Calculated properties

Q: What does SevenNet-0 (machine-learned potential) give for Ba3ZrTi2O9 (space group Pmm2) (+3.6% biaxial strain in the (001) plane, other dimensions held)?
A: The energy relative to the unstrained structure is 36.90 meV/atom and the half-trace of the in-plane stress tensor (compression negative) is 10.61 GPa.

Q: What does PET-OMat-S (machine-learned potential) give for monoclinic Co4NiRuCu2 (space group P2/m, monoclinic)?
A: The B_0 is 177 GPa.

Task: estimate the PBEsol result for NaSbTe2 (space group R-3m).
Answer: crystal density 5.377 g/cc, average nearest-neighbour interatomic distance 3.100 angstrom, lattice parameter along the a axis 4.357 angstrom, c-axis lattice parameter 22.53 angstrom and minimum Na–neighbor distance d_min 3.224 angstrom
In the lab, NaSbTe2 (cubic, Fm-3m) shows a density of 5.24 g/cm³ (X-ray density, metastable, quenched).

Q: What does CHGNet 0.3.0 (machine-learned potential) give for tetragonal Sr2RuO2S2 (space group I4/mmm, tetragonal)?
A: The volume per atom is 18.1 Å3/atom.

Task: estimate the PBEsol result for monoclinic CoNiGeSi (space group Pm, monoclinic).
Answer: volume per atom 12.3 Å3/atom

Task: estimate the EAM (force field) result for face-centered cubic Mg.
Answer: volume per atom 22.7 Å3/atom
Experimentally, Mg (P63/mmc) has a volume of 23.79 Å³/atom (diffraction).

Task: estimate the PBEsol result for TiN (+1.5% uniaxial strain along [111]).
Answer: volume per atom 9.4 Å3/atom
Experimentally, unstrained TiN (Fm-3m) has a volume of 9.49 Å³/atom (diffraction).

Q: What does GFN1-xTB (tight binding) give for rhombohedral ordered Ge0.125Si0.875 (space group R3, rhombohedral)?
A: The volume per atom is 20.5 Å3/atom.

Task: estimate the MACE-MPA-0 (machine-learned potential) result for monoclinic LiTaO3 (space group C2/c, monoclinic).
Answer: enthalpy of formation -2.83 eV atom⁻¹
Experimentally, LiTaO3 (rhombohedral, R3c) has a formation enthalpy of -1416 kJ/mol (powder, 298 K, oxide melt solution calorimetry with thermochemical cycle).

Q: What does PBE give for orthorhombic PtSn4 (space group Ccce, orthorhombic)?
A: The enthalpy of formation is -0.20 eV atom⁻¹.

Task: estimate the LAK result for tetragonal ordered Mg0.6Cd0.4O (space group I4/mmm, tetragonal) (+2.4% biaxial strain in the (100) plane, other dimensions held).
Answer: average electron effective mass 0.26 m0

Q: What does PBE+D3(BJ) give for hexagonal ordered W0.5Mo0.5Se2 (space group P-6m2, hexagonal)?
A: The static dielectric constant ε_0 is 14.0.

Q: What does PBE+D3(BJ) give for rhombohedral ordered GaSe0.5S0.5 (space group R3m, rhombohedral) (remark: doubtful)?
A: The crystal density is 4.536 g/cc and the c-axis lattice parameter is 23.43 angstrom.

Task: estimate the r²SCAN result for rhombohedral PbHgSe2 (space group R-3m, rhombohedral).
Answer: crystal density 8.877 g/cc, average nearest-neighbour interatomic distance 2.945 angstrom, lattice parameter along the a axis 4.239 angstrom, c-axis lattice parameter 20.41 angstrom and average Se-site bond length (6 nearest neighbors) 2.982 angstrom

Task: estimate the PBEsol result for rhombohedral Cd2TiGeO6 (space group R3, rhombohedral) (remark: doubtful: it includes the strain energy of another functional's geometry).
Answer: enthalpy of formation -1.90 eV atom⁻¹

Q: What does PET-MAD-S 1.6 (machine-learned potential) give for hexagonal RbF (space group P6_3/mmc, hexagonal) (remark: without LO-TO splitting)?
A: The highest-frequency Γ mode without LO–TO splitting is 187 1/cm.
Measurements on RbF (Fm-3m) find a highest zone-centre phonon of 156 cm⁻¹ (far-infrared reflection).

Task: estimate the rev-vdW-DF2 result for C15 CaAl2 (space group Fd-3m, cubic).
Answer: B_0 52 GPa
Measurements on it find a bulk modulus of 47 GPa.

Task: estimate the PBEsol result for trigonal YSc2Ga3N6 (space group P3m1, trigonal) (at 3 GPa).
Answer: lattice parameter along the a axis 3.137 angstrom, c-axis lattice parameter 15.01 angstrom, crystal density 6.127 g/cc, average nearest-neighbour interatomic distance 2.181 angstrom, minimum distance from Sc to its nearest neighbors 2.200 angstrom and maximum first-shell Sc–neighbour separation r_max 2.230 angstrom

Task: estimate the PET-OMat-S (machine-learned potential) result for rhombohedral PbGe2Si7 (space group R3m, rhombohedral).
Answer: Hill-averaged shear modulus G_H 38.84 GPa, E_Hill 97.99 GPa, second-order elastic constant C11 128.8 GPa, second-order elastic constant C12 37.38 GPa, second-order elastic constant C13 36.41 GPa and second-order elastic constant C33 139.0 GPa

Task: estimate the PBEsol result for tetragonal SrHfBi2Sb4 (space group P4/mmm, tetragonal).
Answer: lattice parameter along the a axis 5.176 angstrom, c-axis lattice parameter 8.111 angstrom, crystal density 8.947 g/cc, average nearest-neighbour interatomic distance 3.226 angstrom, minimum distance from Sr to its nearest neighbors 3.426 angstrom and maximum first-shell Sr–neighbour separation r_max 4.056 angstrom

Task: estimate the PBEsol result for orthorhombic ordered PbHf0.5Ti0.5O3 (space group Pmm2, orthorhombic) (-1% biaxial strain in the (001) plane).
Answer: maximum first-shell O–neighbour separation r_max 2.316 angstrom and lattice strain Δd/d_0 of the (001) planes 1.645 %

Task: estimate the PBE result for rhombohedral ScGa2AlO6 (space group R3, rhombohedral) (+1.2% uniaxial strain along [0001]).
Answer: average electron effective mass 0.38 m0

Q: What does LDA give for orthorhombic VTaSi2 (space group Pmmm, orthorhombic) (at 5 GPa)?
A: The lattice parameter along the a axis is 3.326 angstrom, the b-axis lattice constant is 3.750 angstrom, the c-axis lattice parameter is 4.331 angstrom, the crystal density is 8.853 g/cc, the average nearest-neighbour interatomic distance is 2.506 angstrom and the minimum distance from V to its nearest neighbors is 2.506 angstrom.

Q: What does PBEsol give for TlH (space group Fm-3m)?
A: The crystal density is 10.10 g/cc, the average nearest-neighbour interatomic distance is 2.566 angstrom, the lattice parameter along the a axis is 5.131 angstrom and the average H-site bond length (6 nearest neighbors) is 2.566 angstrom.